Computed values

Formula; Space group; Case; experimental value; Functional; Result
monoclinic InSiTe3; #12; -; -; GW (G₀W₀@r2SCAN); computed lowest direct bandgap 1.240 eV
CdS; P63mc; started as P63mc; CdS (sphalerite, F-43m): band gap = 2.42 eV (298 K); r2SCAN; computed lowest direct bandgap 1.479 eV
rhombohedral CaYPTe; #160; -; -; HSE12; "computed lowest direct bandgap 2.484 eV; mh* (harmonic average over directions) 0.265 m₀"
trigonal Ca3SrNb2O9; #164; -; -; HSE06; computed lowest direct bandgap 4.471 eV
monoclinic MgCd3SeTe3; #8; -; -; HSE06; computed lowest direct bandgap 1.617 eV
rhombohedral MgLa2HfO6; #148; -; -; r2SCAN0; computed lowest direct bandgap 7.557 eV
cubic FrKScAgCl6; #216; -; -; RS-DDH; "computed lowest direct bandgap 6.133 eV; median optical transition energy 12.40 eV"
PbTiAs2O8; C2/m; -; -; TASK; computed lowest direct bandgap 3.429 eV
hexagonal InGaO3; -; -; InGaO3 (β-Ga2O3 type, C2/m): band gap = 3.3 eV (approximate); PBEsol+D3(BJ); computed lowest direct bandgap 1.782 eV
monoclinic AlSbSe; #11; on the lattice of AlAsSe; -; RS-DDH; computed lowest direct bandgap 1.894 eV
hexagonal Bi2Si3S9; #176; -; -; rev-vdW-DF2; computed lowest direct bandgap 1.761 eV
triclinic C6H6N2O2S; #2; -; -; rev-vdW-DF2; computed lowest direct bandgap 2.722 eV
rhombohedral CdZnSSe; #160; +3.38% shear strain between [1-100] and [0001]; Cd0.5Zn0.5S0.5Se0.5 (wurtzite, P63mc): band gap = 2.43 eV (film, 300 K, optical transmission); HSE06; computed lowest direct bandgap 1.793 eV
monoclinic Ga5P3As2; #5; -; GaP0.6As0.4 (alloy, F-43m): smallest direct gap = 2.16 eV (polycrystal, 1e+17 carriers per cm³, 300 K, electroreflectance); M05-2X; computed lowest direct bandgap 4.557 eV
triclinic C3H5N9; #2; -; -; HSE06+D3(BJ); computed lowest direct bandgap 4.719 eV
Mg2Cd2Zn3S7; Cm; -; -; PBEsol; computed lowest direct bandgap 1.939 eV
monoclinic Ga2Al6N6AsP; #8; +3% uniaxial strain along [100]; -; HSE06; computed lowest direct bandgap 0.243 eV
ZnNbVO6; Cm; -; -; M08-HX; computed lowest direct bandgap 7.431 eV
cubic MgHfPb2O6; #216; -; -; DD-RSH-CAM; "computed lowest direct bandgap 3.551 eV; median optical transition energy 8.543 eV"
monoclinic Pb2MgZn3S6; #6; on the lattice of Cd2MgZn3S6; -; PBEsol; computed lowest direct bandgap 1.245 eV
orthorhombic SnPtO4; #65; -0.75% biaxial strain in the (100) plane; -; r2SCAN+D3(BJ); computed lowest direct bandgap 0.245 eV
PdF2-type NiF2; #205; spins up-up-down-down; NiF2 (P42/mnm): band gap = 9.0 eV; evGW0@r2SCAN; computed lowest direct bandgap 7.108 eV
Rb2K2AgAuP2; Pm; +1.5% biaxial strain in the (010) plane, other dimensions held; -; HSE06; "computed lowest direct bandgap 1.737 eV; strain-induced change in total energy 2.135 meV per atom; average in-plane normal stress (+ tensile, − compressive) 0.764 GPa"
trigonal InGa7Te3Se5; #156; +1.5% biaxial strain in the (0001) plane; -; r2SCAN50; computed lowest direct bandgap 2.984 eV
monoclinic C6H5PO3; #11; at 1 GPa; -; r2SCAN0; computed lowest direct bandgap 4.432 eV
monoclinic Sn2SeTe; #8; on the lattice of Pb2SeTe; -; LDA; computed lowest direct bandgap 0.606 eV
tetragonal CuZnHgBSe4; #82; +1% uniaxial strain along [100], other dimensions held; -; PBEsol+D3(BJ); computed lowest direct bandgap 0.235 eV
monoclinic C10H10Cl4N2Pt; #12; -; -; GW (G₀W₀@HSE06); computed lowest direct bandgap 3.335 eV
orthorhombic Cu4InGaAl2S8; #38; -; -; PBEsol; computed lowest direct bandgap 0.705 eV
Ag3P11; Cm; -1.5% biaxial strain in the (001) plane; -; mTASK; computed lowest direct bandgap 1.859 eV
monoclinic C2H6Hg; #14; -; -; rVV10; computed lowest direct bandgap 3.960 eV
rhombohedral Ca6MoWO12; #148; +3% uniaxial strain along [11-20], other dimensions held; -; HSE06; computed lowest direct bandgap 4.093 eV